Calculated properties

wurtzite AlN (P63mc), +1.12% shear strain between [0001] and [11-20]
functional: GGA-PBEsol
calculated band gap E_g: 4.1 eV
experimental value: unstrained AlN (2H, P63mc): band gap = 6.2 eV (direct)

monoclinic Ag₂CdSiSSe₃ (Cm, No. 8), -1% biaxial strain in the (001) plane
functional: GGA-PBEsol
calculated band gap E_g: 0.4 eV

hexagonal Ru₆Ge₂Si (P-6, No. 174), on the lattice of Pd6Ge2Si
functional: GGA-PBEsol
calculated band gap E_g: 0.0 eV

hexagonal NiCo₂Sn₂ (P-6m2, No. 187)
functional: DFT-LDA
remark: not the ground state
calculated band gap E_g: 0.0 eV

MgLaAgP2 (P3m1)
functional: HSE
calculated band gap E_g: 1.3 eV

monoclinic HfVSe₄ (P2/m, No. 10)
functional: HSE06+D3(BJ)
calculated band gap E_g: 0.0 eV

monoclinic HgTl₂SnI₄ (C2/m, No. 12)
functional: RS-DDH
calculated band gap E_g: 2.2 eV

rhombohedral MgHg₃SeTe₃ (R3m, No. 160)
functional: DFT-LDA
calculated band gap E_g: 0.0 eV

2H-tungsten(IV) selenide (P6₃/mmc, No. 194), +1.5% uniaxial strain along [11-20]
functional: HSE06+D3(BJ)
calculated band gap E_g: 1.5 eV
experimental value: unstrained WSe2 (2H, P63/mmc): band gap = 1.2 eV

tetragonal K₂HgSnSe₄ (I-42m, No. 121), at 2 GPa
functional: HSE
calculated band gap E_g: 2.4 eV
experimental value: K2HgSnSe4 (tetragonal) at ambient pressure: band gap = 2.01 eV

cubic NaAg₃HfS₄ (P-43m, No. 215)
functional: HSE
calculated band gap E_g: 2.4 eV

monoclinic MgCu₂InGaS₅ (Cm, No. 8)
functional: DFT-LDA
remark: doubtful: the gap is so narrow that the bands may be crossed or inverted
calculated band gap E_g: 0.1 eV

InAuNiSn (P3m1)
functional: WC
calculated band gap E_g: 0.0 eV

BaO2 (Cmcm), -3.6% uniaxial strain along [010]
functional: DFT-LDA
calculated band gap E_g: 2.5 eV

tetragonal Mn₄Al₃Si (P4/mmm, No. 123), +2.25% biaxial strain in the (001) plane
functional: PBEsol+DMFT
calculated band gap E_g: 0.0 eV

orthorhombic KLaTi₂O₆ (Imm2, No. 44), on the lattice of KLaSn2O6
functional: LC-ωPBE
calculated band gap E_g: 9.5 eV

KTlSSe (I212121)
functional: HISS+SOC
calculated band gap E_g: 1.9 eV

monoclinic Cu₂ZnSiO₄ (C2/m, No. 12)
functional: HSE
calculated band gap E_g: 2.6 eV

trigonal SrZrSeO₆ (P312, No. 149)
functional: GW (G₀W₀@PBEsol)
calculated band gap E_g: 4.1 eV

cubic NaAg₃ZrSe₄ (P-43m, No. 215)
functional: LDA+SOC
calculated band gap E_g: 0.9 eV

KZnAuSe2 (Cmme)
functional: DD-r2SCANH
calculated band gap E_g: 2.8 eV

tetragonal Ga₂PN (P4/mmm, No. 123), +2.4% biaxial strain in the (001) plane, other dimensions held
functional: rev-vdW-DF2
calculated band gap E_g: 0.0 eV

Cu2Al2SO3 (Pm)
functional: GGA-PBEsol
calculated band gap E_g: 0.0 eV

La2Cu (Pnnm)
functional: HSE
remark: doubtful: it relaxed to a cell whose proportions differ from the given one's by over 8%
calculated band gap E_g: 0.0 eV

tetragonal Ag₂HfZn₃ (P4/mmm, No. 123)
functional: HSE
calculated band gap E_g: 0.0 eV

Cu2Sn2AsBiSb2 (C2)
functional: HSE
calculated band gap E_g: 0.0 eV

trigonal YScZr (P3m1, No. 156)
functional: HSE
calculated band gap E_g: 0.0 eV

rhombohedral Ba₂IrCu (R3m, No. 160), at 0.5 GPa
functional: r2SCAN+D3(BJ)
calculated band gap E_g: 0.0 eV

triclinic InGaTeS₅ (P1, No. 1)
functional: MVS
calculated band gap E_g: 2.5 eV

orthorhombic Co₄HfNbSi₄ (Cmmm, No. 65), +2.4% uniaxial strain along [100]
functional: v2-sregTM
calculated band gap E_g: 0.0 eV

trigonal NbReSe₂Te₂ (P3m1, No. 156)
functional: r²SCAN
calculated band gap E_g: 0.0 eV

In3AlBi4 (P-4m2)
functional: B1WC
remark: doubtful: the run may have ended in a false, metastable or unconverged electronic or spin state
calculated band gap E_g: 0.4 eV